First-principles data

| Compound | Symmetry | System | Theory | Remark | Result | experiment |
|---|---|---|---|---|---|---|
| VSeTe | P$\bar{6}$m2 | - | LDA | - | magnetic moment 0.23 Bohr magnetons per atom | - |
| InGaAlN$_3$ | Cmc2$_1$ | at 2.5 GPa | PBEsol | - | first-shell Al bond distance (max.) 1.908 Å; relative change in volume ΔV/V$_0$ -1.397 % | - |
| Ba$_2$CeCrS$_6$ | P4/mmm | - | r2SCAN+rVV10 | - | electron spin polarization in an energy window around E$_F$ -0.15 %; maximum site-projected spin moment 2.784 Bohr magnetons | - |
| ScInSi2O7 | C2 | - | PBEsol | - | atomic volume 11.8 Å^3/atom | - |
| MnTe | Cmc21 | -0.75% uniaxial strain along [010] | HSEsol | - | maximum site-projected spin moment 4.388 Bohr magnetons | unstrained MnTe (NiAs type, P63/mmc): ordered moment = 5 μB (for Mn) |
| MnNi$_3$ | Pmmm | - | WC | - | magnetic moment 1.24 Bohr magnetons per atom | MnNi3 (Cu3Au type, Pm-3m): saturation moment per atom = 1.1 μB (0 K, ordered state) |
| YNiC$_2$ | Amm2 | - | LDA | - | near-Fermi-level density of states (DOS, window half-width ≈ 0.2 eV) 0.314 states/eV per atom; average Fermi velocity 3.558 10⁵ m/s | - |
| NaCuAs | P6$_3$/mmc | - | PET-MAD-S 1.6 (machine-learned potential) | - | G$_{Hill}$ 17.25 GPa; Hill Young's modulus E$_H$ 45.97 GPa; elastic tensor component C$_{11}$ 114.7 GPa; elastic tensor component C$_{12}$ 84.84 GPa; elastic tensor component C$_{13}$ 13.10 GPa; elastic tensor component C$_{33}$ 44.51 GPa | - |
| C$_3$Si$_3$N$_8$ | P$\bar{6}$ | - | RPBE | - | theoretical energy band gap 2.38 eV | - |
| Al4SnO8 | C2/m | - | SevenNet-0 (machine-learned potential) | - | E$_f$ -2.71 eV per atom | - |
| CuNiSn | I4/mmm | - | PBE | without LO-TO splitting | maximum zone-center phonon frequency (no LO-TO splitting) 219 cm-1 | - |
| Y2Sc5N7 | R-3m | - | LDA | - | near-Fermi-level density of states (DOS, window half-width ≈ 0.4 eV) 0.048 states/eV per atom | - |
| CsCl-type CsAu | - | - | HSE06 | - | theoretical E$_g$^dir 2.036 eV | - |
| Hf3Ti2N5 | R-3m | -2% uniaxial strain along [0001] | PBE | - | mean lateral strain ε$_{lat}$ 0.601 % | - |
| Sc$_6$InN$_7$ | Immm | -3% uniaxial strain along [010] | PET-MAD-S 1.6 (machine-learned potential) | - | E$_{strain}$ 12.70 meV atom⁻¹; uniaxial stress (+ tensile, − compressive) -12.24 GPa | - |
| EuCo$_9$Si$_2$ | I4$_1$/amd | - | PBE+U | - | E$_f$ -0.19 eV per atom | - |
| ilmenite-type ZnTiO$_3$ | R$\bar{3}$ | - | mBJ | doubtful | electron effective mass 3.28 m_e | - |
| In$_3$GaP$_4$ | Amm2 | +3.38% shear strain between [100] and [010] | PBE | - | min. optical phonon freq. at Γ (imag. as negative) 54.24 cm-1 | - |
| CdZnSSe | P3m1 | -2.4% biaxial strain in the (0001) plane | PBE | without LO-TO splitting | maximum zone-center phonon frequency (no LO-TO splitting) 289 cm-1 | - |
| HfNb5N6 | P-31m | - | PBE | - | E$_f$ -1.02 eV per atom | - |
| Li$_2$MgI$_4$ | P$\bar{4}$2m | - | PET-OMAD-S (machine-learned potential) | - | elastic tensor component C$_{44}$ 6.69 GPa | - |
| Ta$_2$NbWCo$_{12}$ | I4/mmm | +1.6% biaxial strain in the (001) plane, other dimensions held | PBEsol | - | average nearest-neighbor distance 2.537 Å; minimum first-shell distance around Ta 2.559 Å; first-shell Ta bond distance (max.) 2.578 Å | - |
| MoSiC2 | P3m1 | -1.5% biaxial strain in the (0001) plane | r²SCAN | - | strain along the (0001) plane normal 0.930 % | - |
| In$_3$NAs$_2$ | I$\bar{4}$m2 | - | PBE | - | a-axis lattice constant 4.118 Å; unit-cell edge length c 17.24 Å; calculated density 5.773 g/cc; average nearest-neighbor distance 2.468 Å | - |
| PtNi$_3$Al$_4$ | P4/mmm | - | PBE | - | atomic volume 12.8 Å^3/atom | - |
| Co$_2$NiCu | P$\bar{6}$m2 | - | LDA (VWN) | - | magnetic moment 0.99 Bohr magnetons per atom | - |
| Sr$_2$TiRuO$_6$ | P4/mmm | +3% uniaxial strain along [100] | PBE | - | unit-cell edge length c 3.869 Å; calculated density 5.611 g/cc; average nearest-neighbor distance 2.124 Å; minimum first-shell distance around O 1.934 Å; first-shell O bond distance (max.) 2.024 Å; mean lateral strain ε$_{lat}$ -0.751 % | - |
| MoFe2B4 | Immm | - | PBEsol | - | first-shell Mo bond distance (max.) 2.451 Å | - |
| Cd2Os2O7 | Fd-3m | - | r²SCAN | - | near-Fermi-level density of states (DOS, window half-width ≈ 0.4 eV) 0.524 states/eV per atom | - |
| rhombohedral Sb | R$\bar{3}$m | - | PET-OMat-S (machine-learned potential) | - | atomic volume 32.0 Å^3/atom | volume = 30.14 Å³/atom (diffraction) |
| Al$_3$B$_5$C | Amm2 | +3% biaxial strain in the (001) plane | SCAN | - | near-Fermi-level density of states (DOS, window half-width ≈ 0.2 eV) 0.166 states/eV per atom | - |
| Al$_2$AsSb | P3m1 | - | revPBE | - | theoretical E$_g$^dir 0.364 eV | - |